Calculated properties

## ilmenite-type ZnSnO<sub>3</sub> [R-3, #148]
PBE+D3(BJ) results
formation energy: -1.56 eV per atom

## TaNbO5 [P21/m], (010) surface, 7.7 Å film
PBE results
surface energy: 0.59 J/m²

## 3R-WS<sub>2</sub> [R3m, #160], sheet, 1 layer
SCAN results
ionization energy: 5.93 eV
expt.: WS2 (R3m): ionisation energy 5.74 eV (film, 1 layer)

## tetragonal HfTa<sub>2</sub>NbC<sub>4</sub> [I4/mmm, #139], neutral vacancy on the Hf sublattice, 32-atom cell
PBEsol results
density of states within about 0.4 eV of the Fermi level: 0.270 states/eV per atom

## monoclinic ZrTi<sub>3</sub>Mo<sub>4</sub>Si<sub>8</sub> [C2, #5]
PBEsol results
lattice constant a: 5.917 Å
lattice constant b: 10.24 Å
lattice constant c: 8.433 Å

## Na2MnCl4 [Pbam]
PBEsol results
calculated band gap: 1.82 eV

## rhombohedral MgCd<sub>3</sub>Pb<sub>2</sub>O<sub>8</sub> [R-3m, #166]
LDA results
density: 7.903 g/cm³
mean distance to the nearest neighbour: 2.115 Å
lattice constant a: 6.395 Å
lattice constant c: 16.09 Å
mean distance from Cd to its 6 nearest neighbours: 2.258 Å
mean distance from Mg to its 6 nearest neighbours: 2.118 Å

## Hf3ZrN4 [Imm2]
PET-MAD-S 1.6 (machine-learned potential) results
shear modulus (Hill average): 174.9 GPa
Young's modulus (Hill average): 413.4 GPa
Poisson's ratio (Hill average): 0.182

## AgInGe2O6 [R-3], (11-20) surface, 7.8 Å film
HSE06@PBE results
electron affinity: 5.16 eV

## hexagonal CuBi (11-20) [P6<sub>3</sub>/mmc, #194], 8.7 Å film
PBE results
calculated band gap: 0.00 eV
expt.: bulk CuBi (NiAs type, P63/mmc): band gap 0 eV (a metal, no gap)

## trigonal Ge<sub>2</sub>SbAuTe<sub>5</sub> [P3m1, #156], I incorporated on the Te sublattice (next to 6 Ge), 1 in 20
PBE results
density of states within about 0.4 eV of the Fermi level: 0.477 states/eV per atom

## monoclinic Ag<sub>2</sub>Cu<sub>3</sub>Al<sub>5</sub> (010) [C2/m, #12], 4.1 Å film
PBE+D3(BJ) results
calculated band gap: 0.00 eV

## high-temperature tetragonal NbPO<sub>5</sub> (100), 16.1 Å film
PBE0@PBE results
electron affinity: 4.13 eV

## trigonal TaVC (11-20) [P3m1, #156], 6.1 Å film
PBE results
work function: 3.58 eV

## triclinic Cd<sub>4</sub>Zn<sub>2</sub>Te<sub>5</sub>S [P1, #1]
PET-MAD-S 1.6+D3(BJ) (machine-learned potential) results
bulk modulus: 45 GPa

## L10 NiFe [P4/mmm, #123], neutral vacancy on the Fe sublattice, 32-atom cell
r2SCAN results
mean outward shift of the defect site's first shell of neighbours: -0.046 Å
largest shift of a host atom: 0.115 Å